Simulation summary

We ran r2SCAN on B-doped layered hexagonal AlN (8.33% of cation sites, layers held flat) (ε$_{xx}$ = ε$_{yy}$ = 0% referred to the wurtzite phase's (0001) plane, one SQS realization, Al$_{44}$B$_4$N$_{48}$) (remark: not checked against measurements) and found that its a-axis lattice constant is 3.065 Å and its c-axis length is 4.596 Å. When Hf$_{0.5}$Zr$_{0.5}$O$_2$:Ge (polar orthorhombic, Pca2_1) with Ge on 6.25% of cation sites and 3.12% of O sites vacant, the vacancies uncompensated (relaxed lattice parameters and positions (zero stress), one Hf$_{15}$Zr$_{15}$Ge$_2$O$_{62}$ SQS, no configurational averaging) is calculated with PBEsol (remark: not checked against measurements), the a-axis lattice constant is 5.256 Å, the unit-cell parameter b is 5.022 Å and the c-axis length is 5.087 Å. When MgAg2Zn [Fm-3m] is calculated with RPBE, the cell parameter a is 6.589 Å. Experimentally, it has a = 6.452 Å (diffraction). When Ca$_3$Ni$_7$B$_2$ [R-3m, #166] is calculated with r2SCAN, the hexagonal lattice constant a is 5.101 Å and the hexagonal lattice constant c is 21.094 Å. When ZrO$_2$ (polar orthorhombic, No. 29) doped with Sc and Ta on 6.25% and 6.25% of the cation sites respectively (relaxed lattice parameters and positions (zero stress), one Zr$_{28}$Sc$_2$Ta$_2$O$_{64}$ SQS, no configurational averaging) is calculated with HSE06 (remark: not checked against measurements), the a-axis lattice constant is 5.258 Å, the unit-cell parameter b is 5.041 Å and the c-axis length is 5.071 Å. We ran HSE06 on wurtzite AlN with Mg on 6.25% of the cation sites and compensating vacancies on 2.08% of the N sites (stress-free, one quasi-random Al45Mg3N47 cell) (remark: not checked against measurements) and found that its a-axis lattice constant is 3.130 Å and its c-axis length is 4.985 Å. When perovskite SrTiO$_3$ with 1 substitutional Ca_Ti and 1 V_O in 4 formula units (most stable configuration found, fully relaxed, monoclinic Cm, pseudocubic a ≤ b ≤ c) is calculated with r²SCAN+rVV10 (remark: not checked against measurements; the perovskite cell is partly reconstructed), the a-axis lattice constant is 3.892 Å, the b lattice parameter is 3.900 Å, the cell length c is 4.192 Å, the V per formula unit is 63.60 Å3, the average bond angle at anions shared by neighboring octahedra is 160.6 ° and the maximum angular distortion of the unit cell from 90° is 1.7 °. We ran PBEsol on rutile TiO$_2$ with 2 Al_Ti and 1 V_O per 16-f.u. cell (lowest-energy configuration found, (101) film under +1% biaxial strain, space group P1, ideal rutile axes) (remark: not checked against measurements; the rutile cell can't hold a distortion that may lower it; for one orientation of the dopants) and found that its a-axis lattice constant is 4.605 Å, its b lattice parameter is 4.626 Å, its cell length c is 2.927 Å, its V per formula unit is 31.17 Å3 and its maximum angular distortion of the unit cell from 90° is 1.1 °.